First-principles data

In the lab, Ba3Cr2O8 (R-3m) shows a volume of 15.74 Å³/atom (diffraction).
Task: estimate the revPBE+D3 result for barium chromate(V) (Ba$_{3}$Cr$_{2}$O$_{8}$) (R$\bar{3}$m).
Answer: volume 16 A^3/atom

Experimentally, Th7Rh3 (P63mc) has a formation enthalpy of -757.3 kJ/mol (hexagonal, 298 K).
Task: estimate the r2SCAN+rVV10, corrected for spin-orbit coupling result for Th$_{7}$Rh$_{3}$ (P6$_{3}$mc).
Answer: E$_{form}$ -0.6 eV/atom

In experiments on CoS2 (Pa-3), the saturation moment per atom is 0.293 μB (pyrite).
Task: estimate the rev-vdW-DF2 result for pyrite cobalt disulphide.
Answer: net spin moment 0.3 μB/atom

Experiment gives LiB3O5 (Pna21) a band gap of 7.78 eV (298 K, direct).
Task: estimate the r2SCAN0 result for LBO (LBO) (based on the r2SCAN crystal structure).
Answer: calculated smallest direct gap 9.47 eV

Experiment gives CsPb2Br5 (I4/mcm) a = 8.476, c = 15.197 Å (powder XRD).
Q: What does GGA-PBEsol give for tetragonal CsPb$_{2}$Br$_{5}$?
A: The c is 15.254 Å.

Task: estimate the GGA-PBEsol result for V5Ge3 (I4/mcm).
Answer: m$_{spin}$(V) 0.00 μB

Measurements on NdVO4 (I41/amd) find a = 7.329, c = 6.436 Å (zircon).
Q: What does GGA-PBEsol give for NdVO4 (I41/amd)?
A: The unit-cell parameter a is 7.338 Å and the c is 6.390 Å.

In experiments on MgTe (P63mc), a = 4.53, c = 7.38 Å (wurtzite).
Q: What does AM05 give for wurtzite magnesium telluride (P6$_{3}$mc)?
A: The unit-cell parameter a is 4.593 Å and the c is 7.425 Å.